Computed values

compound, symmetry, case, method, remark, result, experiment
tetragonal LiCuIn₂Te₄, I4̄, +2% equibiaxial strain in (001), GGA-PBEsol, -, strain normal to the (001) plane -2.365 %, -
tetragonal GeSc₂S₄, I4̄m2, -, PET-OMat-S (machine-learned potential), -, lowest optical phonon at the zone centre (negative if imaginary) -31.69 cm⁻¹, -
orthorhombic AuBiH₄, Cmmm, under 4.5 GPa, r²SCAN+D3(BJ), "doubtful: the k-mesh, or the interpolation on it, may be too coarse", density of states within about 0.2 eV of the Fermi level 0.199 states/eV per atom, -
rhombohedral ordered Sc₀.₈In₀.₂N, R3̄m, -, vdW-DF-cx, -, hole mass (harmonic mean over directions) 0.387 m_e, -
triclinic Be₄La₂YScO₁₀, P1, -, PET-OMat-S (machine-learned potential), -, volume 11.2 Å³/atom, -
SnGeBi2Te5, R3m, +4.5% shear strain between [1-100] and [0001], optB88-vdW, -, energy relative to the unstrained cell 0.804 meV/atom; shear stress -0.017 GPa, -
InGa3Al2N6, P3m1, "-2.25% biaxial strain in the (0001) plane, other dimensions held", PET-OMAD-S+D3(BJ) (machine-learned potential), -, "energy relative to the unstrained cell 16.88 meV/atom; mean in-plane stress, positive in tension -10.95 GPa", -
tetragonal Hf₂Ge, I4/mcm, -1.5% equibiaxial strain in (100), PET-MAD-S 1.6 (machine-learned potential), -, volume 18.7 Å³/atom, -
hexagonal CuCo₂, P6̄m2, -, WC, -, net moment 1.09 μB/atom, -
monoclinic GeSi₂N₄, Pm, +3% uniaxial deformation along [010], GGA-PBEsol, -, volume 11.3 Å³/atom, -
orthorhombic ordered Ta₀.₅Nb₀.₅N, Imm2, -1.5% equibiaxial strain in (001), DFT-LDA, -, theoretical smallest direct gap 0.772 eV, -
tetragonal diplatinum silicide, I4/mmm, under 5 GPa, GGA-PBE, -, theoretical band gap 0.00 eV, -
cubic hafnium dioxide, -, -, GGA-PBE, -, volume 10.9 Å³/atom, volume 11.15 Å³/atom (diffraction)
trigonal lanthanum silver oxysulfide, P3m1, -, SevenNet-l3i5+D3(BJ) (machine-learned potential), -, lowest optical phonon at the zone centre (negative if imaginary) 33.58 cm⁻¹, -
orthorhombic ordered Ta₀.₆Nb₀.₄N, Amm2, -, r2SCAN meta-GGA, -, energy of formation -1.34 eV/atom, -
β-indium monoselenide, -, -, PET-MAD-S 1.6+D3(BJ) (machine-learned potential), -, volume 29.4 Å³/atom, -
SiC7, P-43m, -, HSE06 hybrid DFT, -, theoretical smallest direct gap 4.001 eV, -
CuAu-ordered Ga₀.₅Al₀.₅As, P4̄m2, -, GW (G0W0@PBEsol), -, theoretical smallest direct gap 1.898 eV, -
rhombohedral Ta₆NbC₇, R3̄m, -, MACE-MPA-0 (machine-learned potential), -, volume 11.2 Å³/atom, -
tetragonal Rb₂LiBiCl₆, P4/mmm, -, r2SCAN meta-GGA, -, hole mass (harmonic mean over directions) 0.254 m_e, -
MnFePd3Ni3, Pmmm, -, GGA-PBEsol, -, longest distance from Pd to its first shell of neighbours 2.696 Å, -
hexagonal Mn₂PI, P6̄m2, -, GGA-PBE, not the ground state, density 5.550 g/cm³; mean distance to the nearest neighbour 2.614 Å; lattice constant a 3.705 Å; lattice constant c 6.739 Å; mean distance from the Mn site to its 4 nearest neighbours 2.497 Å, -
monoclinic Pt₅RuGe₂Si, Pm, +2% equibiaxial strain in (100), r2SCAN meta-GGA, -, density of states within about 0.2 eV of the Fermi level 0.466 states/eV per atom, -
orthorhombic Ti₂NiAl₃, Pmm2, -, GGA-PBEsol, -, density of states within about 0.4 eV of the Fermi level 0.761 states/eV per atom, -